Calculations on the (010) surface of Al5P4Sb (Cm) (5.9 Å film) with EV93 yield an EA of 4.71 eV.

Calculations on WTiO4 (No. 119) with HSE (remark: doubtful: a reported test of magnetic order or of stability may not show what is said of it) yield a DOS within ~0.4 eV of E_F of 0.241 states/eV per atom.

With MACE-MPA-0 (machine-learned potential), we obtain for MgSc2Pd3 (No. 123) a G_H of 33.87 GPa, a Young's modulus (Voigt–Reuss–Hill average) of 90.64 GPa, a C11 of 122.0 GPa, a C12 of 83.14 GPa, a C13 of 77.44 GPa and a C33 of 120.2 GPa.

With HSE, we obtain for the (110) surface of Zr3S (I-4) (15.2 Å film) an electron work function of 3.13 eV.

With r²SCAN, we obtain for Sn3SiO8 (No. 71) an elastic Debye temperature θ_D of 596.5 K.

Calculations on Pd3V2S8 (No. 164) with PET-MAD-S 1.6+D3(BJ) (machine-learned potential) (remark: doubtful: it relaxed to a cell whose proportions differ from the given one's by over 8%) yield a lowest optical phonon frequency at Γ (imaginary shown as negative) of 79.02 cm⁻¹.

With r²SCAN, we obtain for zinc incorporated on the aluminum sublattice in SrTaIr2Al (No. 119) (1/5 substitution) a DOS within ~0.4 eV of E_F of 0.649 states/eV per atom.

Calculations on indium incorporated on the lead sublattice in a sheet of CaPb2O2Cl2 (1/10 substitution) with GGA-PBEsol (remark: doubtful) yield an ionisation energy of 5.04 eV.

Calculations on CdHg4STe4 (No. 44) with PET-OMat-S (machine-learned potential) yield a formation energy per atom of -0.22 eV per atom.

Calculations on the (110) surface plane of HfSnS3Se (No. 44) (slab thickness = 5.2 Å) with r²SCAN yield an ionisation energy of 6.08 eV.

With r²SCAN, we obtain for the (100) surface plane of CoNi2Si6 (No. 12) (slab thickness = 3.8 Å) an avg. NN distance r_NN of 2.279 angstrom, a distance between the top and bottom atomic planes of the slab of 2.065 angstrom and a shortest nearest-neighbor distance of 2.257 angstrom.

Calculations on a neutral lead antisite on the tellurium site (next to 3 Pb and 3 Sn) in Pb2CdSnTe4 (No. 160) (32 atoms per supercell, pure elements as reference) with rev-vdW-DF2 yield a defect formation enthalpy ΔH_f of 1.79 eV.

Calculations on the neutral lanthanum self-interstitial in La3CrAlS7 (No. 173) (supercell of 24 atoms) with r²SCAN yield a total spin magnetic moment of the cell of 9 Bohr magnetons and a maximum site-projected spin moment of 3.768 Bohr magnetons.

With r²SCAN, we obtain for the (110) surface plane of Heusler ScCu2Al (slab thickness = 6.5 Å) a specific surface energy of 1.60 J/m2.

Calculations on the (110) surface of TaWCr2 (Fm-3m) (4.3 Å film) with GGA-PBEsol yield a specific surface energy of 3.21 J/m2.

With PBEsol+D3, we obtain for Cs4CdHgTe4 (No. 23) (remark: doubtful: it includes the strain energy of another functional's geometry) a formation energy per atom of -0.92 eV per atom.

Calculations on magnesium incorporated on the copper sublattice in Ba2ThCu2S5 (No. 12) (1/6 substitution) with r²SCAN yield a theoretical widest DOS gap near the Fermi level E_F of 1.123 eV and a theoretical HOMO-LUMO gap of 0.000 eV. Experimentally, undoped Ba2ThCu2S5 (C2/m) has a band gap of 1.86 eV (single crystal, single-crystal optical measurement).

With GGA-PBEsol, we obtain for magnesium incorporated on the scandium sublattice (next to 12 Al, 1 Hf and 3 Sc) in Sc3HfAl8 (No. 160) (1/12 substitution) a substitution energy of 1.53 eV.

With SevenNet-0 (machine-learned potential), we obtain for Cu3AgIn4Te8 (No. 8) a formation energy per atom of -0.26 eV per atom.

With MS1, we obtain for germanium incorporated on the arsenic sublattice (site 1 of 2) in Ga5N2As2Sb (No. 160) (1/8 substitution) (remark: doubtful: the moment doesn't fit the electron count, so bands are partly filled on this k-mesh) a total spin magnetic moment of the cell of 0.558 Bohr magnetons and a maximum site-projected spin moment of 0.126 Bohr magnetons.

Calculations on a (001) thin film of Fe3Co4 (film thickness ~10 Å, {100}-oriented with respect to the parent cubic axes, Pd in place of the outermost Co) with LDA yield a magnetic moment of 1.77 μB/atom.

Calculations on a (001) thin film of CaZnSn (~8 Å thick, indexed on the ordered crystal's axes) with WC yield a DOS within ~0.2 eV of E_F of 0.280 states/eV per atom.

Calculations on a neutral vacancy on the platinum sublattice (next to 1 S and 5 Te) in a sheet of Pt2STe3 (36 atoms per supercell, pure elements as reference) with MACE-MPA-0 (machine-learned potential) (remark: doubtful: the cell, or its vacuum, may be too small for this result) yield a defect formation enthalpy ΔH_f of 2.51 eV.

Calculations on La2PdO2 (I4/mmm) with vdW-DF2 yield a m_h* (harmonic average over directions) of 0.291 m₀.